Simulation summary

crystal, symmetry, system, experiment, theory, result
CaPdPb, Pnma, -, -, r2SCAN, modulus of rigidity 20 GPa; Young's modulus (Y) 53 GPa
YPO₄, F4̄3m, -, -, r2SCAN, r2SCAN-calculated ε_inf 2.01
Zr₂TiO₃, P6̄2m, -, -, PBE, heat of formation -2.6 eV/atom
CoF₃, Ibam, -, -, r2SCANh, calculated band gap E_g 2.9 eV
S-phase MgCuAl₂, -, -, formation enthalpy -63.22 kJ/mol, PBE, heat of formation -0.2 eV/atom
CrOI, Pmmn, -, -, PBE, magnetic moment 0.0 μB/atom
Sc₂NiAs, Pnma, -, -, r2SCAN, magnetic moment 0.0 μB/atom
tetragonal Ruddlesden-Popper Sr₃Hf₂O₇, I4/mmm, no spin, -, PBE, modulus of rigidity 78 GPa; Young's modulus (Y) 196 GPa